Calculated properties

Formula & Symmetry & System & Functional & Remark & Result & experimental value \\
\hline
ordered Sc$_{0.6}$In$_{0.4}$N & R$\bar{3}$m & neutral scandium vacancy (site 1 of 2), 30 atoms per supercell & LDA & doubtful: the moment doesn't fit the electron count, so bands are partly filled on this k-mesh & net spin moment of the cell 2.074 μB; largest spin moment on one atom 0.305 μB & - \\
InS & P6$_{3}$/mmc & nanosheet, 4 monolayers & HSE06 & - & electron affinity 4.4 eV & - \\
w-BN & P6$_{3}$mc & (10$\bar{1}$0)-oriented surface, 8.8 Å slab & WC & - & surface energy 2.2 J/m2 & - \\
HfTiGe$_{2}$Si$_{2}$ & C2 & (1 0 0)-oriented surface, 8.8 Å slab & GGA-PBE & - & surface energy 1.5 J/m2 & - \\
TiPtSe2STe & - & sheet & GGA-PBEsol & - & mean distance to the nearest neighbour 2.439 Å; height between the outermost atoms 3.315 Å; lattice constant a 3.571 Å; lattice constant b 5.989 Å; mean distance from Se to its 3 nearest neighbours 2.530 Å; mean distance from S to its 3 nearest neighbours 2.384 Å & - \\
FeSi-type RuSi & P213 & (001) surface, 4.7 Å film & GGA-PBE & - & work function 4.6 eV & - \\
Pd$_{3}$PAs & Pmm2 & - & PET-OMAD-S (machine-learned potential) & - & volume 18 Å³/atom & - \\
VZrCN & P3m1 & - & GGA-PBE & - & density of states within about 0.4 eV of the Fermi level 0.641 states/eV per atom; spin polarisation near the Fermi level -0.43 %; largest spin moment on one atom 0.333 μB & - \\
Ge$_{3}$Br$_{2}$I$_{4}$ & P$\bar{3}$m1 & neutral germanium vacancy (next to 6 Br), 36 atoms per supercell & LDA & - & net spin moment of the cell 0.000 μB; largest spin moment on one atom 0.000 μB & - \\
chalcopyrite ZnGeP$_{2}$ & - & (1 1 0)-oriented surface, 5.8 Å slab & LDA & - & ionization potential 5.5 eV & - \\
Fe$_{2}$CoAu & Pmmm & - & MACE-MPA-0 (machine-learned potential) & doubtful: it relaxed to a cell whose proportions differ from the given one's by over 8% & volume 13 Å³/atom & - \\
BaCaAl$_{4}$Ga$_{4}$ & Cmmm & - & LDA & doubtful: it includes the strain energy of another functional's geometry & formation energy -0.4 eV/atom & - \\
Nb$_{2}$O$_{5}$ & Pmmn & (0 1 0)-oriented surface, 19.3 Å slab & GGA-PBEsol & - & electron affinity 4.6 eV & Nb2O5 (phase not stated): electron affinity = 4.25 eV (from conduction band minimum versus vacuum) \\
ordered In$_{0.5}$Ga$_{0.5}$S & R3m & nanosheet, 4 monolayers & PBE0@PBE & - & calculated smallest direct gap 2.348 eV & - \\
TaV$_{2}$ & I4$_{1}$/amd & hafnium substituting for vanadium, doped with 25% hafnium and biaxially strained by -1.5% in the (001) plane & r²SCAN & doubtful: the average over energy may be far from the value at the Fermi level itself, and can even change the other way & density of states within about 0.4 eV of the Fermi level 1.090 states/eV per atom & - \\
MgSiO3 & Pnma & - & rigid-ion Morse (force field) & - & volume 9 Å³/atom & volume = 8.14 Å³/atom (298 K, diffraction) \\
In$_{3}$Ga$_{2}$AlN$_{6}$ & Cm & mercury substituting for gallium (site 1 of 2), 1 of 6 replaced & r²SCAN+rVV10 & - & substitution energy 4.7 eV & - \\
beta-Ge$_{3}$N$_{4}$ & P6$_{3}$/m & - & GGA-PBE & - & calculated smallest direct gap 2.320 eV & - \\
Ru$_{3}$Pt$_{5}$ & C2/m & neutral ruthenium-on-platinum antisite defect (next to 7 Pt and 5 Ru), 24-atom supercell, Ru-rich conditions & GGA-PBEsol & - & formation energy -0.1 eV & - \\
In$_{2}$CS & R3m & (11$\bar{2}$0)-oriented surface, 7.6 Å slab & LDA & - & ionization potential 5.2 eV & - \\
Cd2Mn3Te5 & Cm & - & GGA-PBEsol & not the ground state & largest spin moment on one atom 4.309 μB & - \\
Cd$_{3}$Hg$_{3}$S$_{2}$Se$_{4}$ & P3m1 & - & r²SCAN & - & lattice constant a 4.303 Å; lattice constant c 21.06 Å & - \\
Mg$_{2}$CdPbF$_{8}$ & I4/mmm & - & GGA-PBE & doubtful & electron effective mass 1.97 m_e & - \\
PbCdTe2 & R-3m & (11-20) surface, 4.4 Å film & LDA & - & ionization potential 5.1 eV & - \\
SiSn & F-43m & (110) surface, 8.6 Å film, hydrogen-capped & LDA & - & electron affinity 3.3 eV & - \\
PbSnSSe & R3m & (11$\bar{2}$0)-oriented surface, 8.4 Å slab & GGA-PBEsol & - & ionization potential 4.5 eV & - \\
Nb & I4/mmm & neutral nitrogen at an interstitial site, (001) biaxial strain ε = +1.5%, 32-atom cell, relative to the pure elements & GGA-PBEsol & - & formation energy -2.9 eV & - \\
ceria (CeO2) & Fm-3m & (111) surface, 6.3 Å film & revPBE+D3(BJ) & - & ionization potential 6.2 eV & CeO2 (Fm-3m): ionisation energy = 7.7 eV (film, (111) face, photoelectron spectroscopy) \\
ordered AlSe$_{0.625}$S$_{0.375}$ & P3m1 & zinc substituting for aluminum (site 5 of 8), 1 of 24 replaced & PBE+D3(BJ) & - & calculated widest gap near the Fermi level 0.622 eV; calculated gap between filled and empty levels 0.000 eV & - \\
KIn$_{4}$ & I4/mmm & hafnium substituting for potassium, 1 of 5 replaced & GGA-PBE & - & density of states within about 0.4 eV of the Fermi level 0.458 states/eV per atom & - \\
In$_{2}$GaAl$_{3}$N$_{6}$ & P31m & - & PBE+D3 & - & hole mass (harmonic mean over directions) 0.490 m_e; energy of mixing from GaAlN2 and InAlN2 in the P3m1 structure -4.871 meV/atom & - \\
SnO$_{2}$ & I$\bar{4}$2d & - & GGA-PBE & - & volume 23 Å³/atom & SnO2 (P42/mnm): volume = 11.97 Å³/atom (diffraction) \\